Computed values

TiSSe in R3m, #160, two-dimensional crystal, 5 layers; LDA (remark: doubtful); conduction band minimum below the vacuum level 5.9 eV
LuTlPI in R3m, sheet, 3 layers; HSE06@PBE (remark: doubtful); conduction band minimum below the vacuum level 4.3 eV
alpha-Ga2O3 in R-3c, (0001) surface, 4.5 Å film; LDA; conduction band minimum below the vacuum level 4.1 eV; vs experimental value: Ga2O3 (C2/m): electron affinity 4 eV
InSb(001) in Pa-3, #205, 4.0 Å film; PBEsol; conduction band minimum below the vacuum level 3.8 eV; vs experimental value: InSb (F-43m): electron affinity 4.59 eV (300 K)
Na4SnS4(001) in P-42_1c, #114, 14.0 Å film; HSE06@PBE; conduction band minimum below the vacuum level 3.6 eV
SnPt2S2Se4, two-dimensional crystal; LDA; conduction band minimum below the vacuum level 4.5 eV
InAlN2(110) in I-42d, #122, 6.6 Å film; BLYP; conduction band minimum below the vacuum level 3.9 eV
LiGaS2(10-10) in P-3m1, #164, 18.3 Å film; rSCAN; conduction band minimum below the vacuum level 5.0 eV
ZrSe2, two-dimensional crystal; PBE; conduction band minimum below the vacuum level 5.1 eV
Ga5P3As2(11-20) in R3m, #160, 5.9 Å film; HSE03; conduction band minimum below the vacuum level 4.7 eV
AgGaO2(11-20) in P3m1, #156, 9.4 Å film; PBE; conduction band minimum below the vacuum level 5.6 eV
ScYO3 in C2/m, (100) surface, 5.8 Å film; LDA; conduction band minimum below the vacuum level 2.0 eV
AgBiAsI in P3m1, (11-20) surface, 8.5 Å film; PBE; conduction band minimum below the vacuum level 4.5 eV
BN in Fmm2, #42, two-dimensional crystal, 3 layers; PBE; conduction band minimum below the vacuum level 1.9 eV; vs experimental value: BN (cubic, F-43m): electron affinity -0.3 eV
LiNbO3-type MgSiO3(11-20), 4.9 Å film; PBEsol; conduction band minimum below the vacuum level 3.0 eV
tetragonal scheelite BiVO4(001), 11.6 Å film; PBEsol; conduction band minimum below the vacuum level 5.1 eV
SnSSe in P2_1/m, #11, two-dimensional crystal, 2 layers; PBE+rVV10L; conduction band minimum below the vacuum level 5.3 eV
PbZnSe2 in R3m, #160, two-dimensional crystal, 4 layers; PBE+D3(BJ) (remark: doubtful); conduction band minimum below the vacuum level 4.8 eV
Sn2Pt2S7Se in Cm, sheet, 1 layer; HSE06@PBE (remark: doubtful); conduction band minimum below the vacuum level 4.5 eV
InS, two-dimensional crystal; HSE06@PBE; conduction band minimum below the vacuum level 4.1 eV
HfZrS4(010) in P2_1/c, #14, 12.5 Å film; HSE06@PBE; conduction band minimum below the vacuum level 5.0 eV
MgZn4O5(100) in I-4, #82, 10.8 Å film; PBEsol; conduction band minimum below the vacuum level 4.8 eV; vs experimental value: Zn0.8Mg0.2O (P63mc): electron affinity 3.7 eV (film, UPS and UV-vis Tauc gap)
MgCdSe2 in P63mc, (10-10) surface, 7.5 Å film; PBE; conduction band minimum below the vacuum level 4.4 eV
ZrO2(100) in Pca2_1, #29, 10.5 Å film; PBEsol; conduction band minimum below the vacuum level 3.8 eV; vs experimental value: ZrO2 (phase not stated): electron affinity 2.5 eV
MgGeAs2(110) in I-42d, #122, 6.3 Å film; PBEsol; conduction band minimum below the vacuum level 4.7 eV
vacancy-ordered double perovskite Rb2PdCl6(111), 17.1 Å film; r2SCAN; conduction band minimum below the vacuum level 5.5 eV
CrSiTe3 in R-3, #148, two-dimensional crystal, 1 layer; PBE; conduction band minimum below the vacuum level 4.5 eV
Ba6SiGeI4(010) in Fdd2, #43, 7.1 Å film; PW91; conduction band minimum below the vacuum level 1.2 eV
Sn4Se5S3 in Cm, #8, two-dimensional crystal, 1 layer; PBE (remark: doubtful); conduction band minimum below the vacuum level 5.3 eV
Ga2SeS, two-dimensional crystal; rev-vdW-DF2 (remark: doubtful); conduction band minimum below the vacuum level 4.4 eV
Zr2SSe3 in Cm, #8, two-dimensional crystal, 2 layers; revTPSS (remark: doubtful); conduction band minimum below the vacuum level 5.2 eV
RbAuI3(010) in C2/m, #12, 11.8 Å film; r2SCAN; conduction band minimum below the vacuum level 5.1 eV